With r2SCAN, Reuss's bound at 300 K, we obtain for cubic neodymium zirconium oxide (space group #227) a Reuss bulk modulus at 300 K by r2SCAN of 167.5 GPa. In experiments on it, the bulk modulus is 145 GPa (powder, high-pressure X-ray diffraction). Calculations on tetragonal Ta$_{5}$Sb$_{4}$ (space group #87) with r2SCAN, Reuss's bound at 300 K yield a Reuss bulk modulus at 300 K by r2SCAN of 104.5 GPa. Calculations on C49 hafnium digermanide with r2SCAN, Reuss's bound at 300 K yield a Reuss bulk modulus at 300 K by r2SCAN of 114.9 GPa. With r2SCAN, Reuss's bound at 300 K, we obtain for trigonal GaFeTeO$_{6}$ (space group #163) a Reuss bulk modulus at 300 K by r2SCAN of 174.8 GPa. With r2SCAN, Reuss's bound at 300 K, we obtain for Nb3Si2 (space group P4/mbm) a Reuss bulk modulus at 300 K by r2SCAN of 196.2 GPa. With r2SCAN, Reuss's bound at 300 K, we obtain for hexagonal NiZr$_{6}$Sb$_{2}$ (space group #189) a Reuss bulk modulus at 300 K by r2SCAN of 116.9 GPa. With r2SCAN, Reuss's bound at 300 K, we obtain for tetragonal Zr$_{4}$LiN$_{5}$ (space group #87) a Reuss bulk modulus at 300 K by r2SCAN of 220.5 GPa. With r2SCAN, Reuss's bound at 300 K, we obtain for rhombohedral Hf$_{3}$Sc$_{5}$N$_{8}$ (space group #166) a Reuss bulk modulus at 300 K by r2SCAN of 227.9 GPa. Calculations on SrY2O4 (space group Pnma) with r2SCAN, Reuss's bound at 300 K yield a Reuss bulk modulus at 300 K by r2SCAN of 115.4 GPa. Calculations on orthorhombic PtZrSi (space group #62) with r2SCAN, Reuss's bound at 300 K yield a Reuss bulk modulus at 300 K by r2SCAN of 188.8 GPa. With r2SCAN, Reuss's bound at 300 K, we obtain for B3 beryllium monosulfide a Reuss bulk modulus at 300 K by r2SCAN of 93.7 GPa. Experiment gives it a bulk modulus of 105 GPa. Calculations on orthorhombic AlZr$_{3}$N (space group #63) with r2SCAN, Reuss's bound at 300 K yield a Reuss bulk modulus at 300 K by r2SCAN of 140.2 GPa. Calculations on Zr2AlSi (space group Amm2) with r2SCAN, Reuss's bound at 300 K yield a Reuss bulk modulus at 300 K by r2SCAN of 124.2 GPa. Calculations on cubic SnCa$_{6}$O$_{8}$ (space group #225) with r2SCAN, Reuss's bound at 300 K yield a Reuss bulk modulus at 300 K by r2SCAN of 103.2 GPa. With r2SCAN, Reuss's bound at 300 K, we obtain for epsilon1-tricopper germanide a Reuss bulk modulus at 300 K by r2SCAN of 131.8 GPa. Calculations on rhombohedral Hf$_{2}$AsTe$_{2}$ (space group #166) with r2SCAN+rVV10, Reuss's bound at 300 K yield a Reuss bulk modulus at 300 K by r2SCAN of 34.1 GPa. With r2SCAN, Reuss's bound at 300 K, we obtain for rhombohedral BaCaO2 (space group R-3m) a Reuss bulk modulus at 300 K by r2SCAN of 84.6 GPa. With r2SCAN+rVV10, Reuss's bound at 300 K, we obtain for triclinic AuPb$_{2}$I$_{7}$ (space group #2) a Reuss bulk modulus at 300 K by r2SCAN of 13.2 GPa. With r2SCAN, Reuss's bound at 300 K, we obtain for trigonal Ir$_{3}$Si$_{2}$ (space group #164) a Reuss bulk modulus at 300 K by r2SCAN of 247.8 GPa. Calculations on tetragonal ZnAg$_{2}$SiTe$_{4}$ (space group #82) with r2SCAN, Reuss's bound at 300 K yield a Reuss bulk modulus at 300 K by r2SCAN of 45.0 GPa. Calculations on rhombohedral InBiTe$_{2}$ (space group #166) with r2SCAN+rVV10, Reuss's bound at 300 K yield a Reuss bulk modulus at 300 K by r2SCAN of 32.7 GPa. With r2SCAN+rVV10, Reuss's bound at 300 K, we obtain for monoclinic TiZrTe$_{4}$ (space group #10) a Reuss bulk modulus at 300 K by r2SCAN of 22.9 GPa. With r2SCAN, Reuss's bound at 300 K, we obtain for monoclinic Be$_{2}$ZnTe$_{3}$ (space group #9) a Reuss bulk modulus at 300 K by r2SCAN of 53.7 GPa. Calculations on orthorhombic Ti$_{4}$MgN$_{5}$ (space group #71) with r2SCAN+rVV10, Reuss's bound at 300 K yield a Reuss bulk modulus at 300 K by r2SCAN of 260.2 GPa. With r2SCAN, Reuss's bound at 300 K, we obtain for hexagonal tantalum diboride a Reuss bulk modulus at 300 K by r2SCAN of 302.0 GPa. When TaB2 (P6/mmm) is measured, the bulk modulus is 336.3 GPa (AlB2-type hexagonal, powder, equation of state from high-pressure X-ray diffraction). Calculations on rhombohedral AlZnAsS (space group #160) with r2SCAN, Reuss's bound at 300 K yield a Reuss bulk modulus at 300 K by r2SCAN of 72.4 GPa. With r2SCAN, Reuss's bound at 300 K, we obtain for Sr5La5CuNi4O20 (space group P1) a Reuss bulk modulus at 300 K by r2SCAN of 141.5 GPa. Calculations on monoclinic Sc$_{3}$Se$_{4}$ (space group #12) with r2SCAN, Reuss's bound at 300 K yield a Reuss bulk modulus at 300 K by r2SCAN of 54.7 GPa. With r2SCAN, Reuss's bound at 300 K, we obtain for cubic nickel orthotitanate (space group #227) a Reuss bulk modulus at 300 K by r2SCAN of 192.5 GPa. Calculations on B1 zirconium(III) nitride with r2SCAN, Reuss's bound at 300 K yield a Reuss bulk modulus at 300 K by r2SCAN of 253.8 GPa. Experimentally, it has a bulk modulus of 216 GPa (single crystal, from measured single-crystal elastic constants). Calculations on orthorhombic PdNiTe (space group #62) with r2SCAN, Reuss's bound at 300 K yield a Reuss bulk modulus at 300 K by r2SCAN of 118.1 GPa. With r2SCAN, Reuss's bound at 300 K, we obtain for monoclinic GaBi$_{8}$Y$_{7}$Ca$_{8}$Se$_{32}$ (space group #8) a Reuss bulk modulus at 300 K by r2SCAN of 36.4 GPa.